Computed values

DFT-r2SCAN predicts that yavapaiite-type BaHf(PO4)2 has an enthalpy of formation of -3.1 eV/atom.

DFT-r2SCAN predicts that LiMoN2 (space group R3m) has an enthalpy of formation of -0.6 eV/atom. When LiMoN2 (R3) is measured, the formation enthalpy is -390 kJ/mol (high-temperature calorimetry).

DFT-r2SCAN predicts that SrY2F8 (space group C2/m) has an enthalpy of formation of -4.4 eV/atom.

r2SCAN+rVV10 gives In4Se3S (space group Cm) an enthalpy of formation of -0.7 eV/atom.